Experimentally, Bi2Te3 (rhombohedral tetradymite, R-3m) has a band gap of 0.14 eV (film, 10 layers, 300 K, ARPES). r2SCAN+D4 gives a sheet of Bi2Te3 in R-3m (3 layers) a calculated energy gap of 0.7 eV. In the lab, LiGaO2 (Pna21) shows a band gap of 5.6 eV (powder, optical band gap). HSE06@PBE predicts that β-lithium gallate has a calculated energy gap of 5.0 eV. In experiments on PdSe2 (puckered pentagonal layered, Pbca), the work function is 4.88 eV (film, 20 layers, Kelvin probe force microscopy). PBE predicts that the (010) face of palladium diselenide (PdSe2) in No. 205 (12.7 Å film) has an E_vac − E_F of 4.8 eV. HSE06 predicts that jadeite (NaAlSi2O6) has a calculated energy gap of 7.1 eV.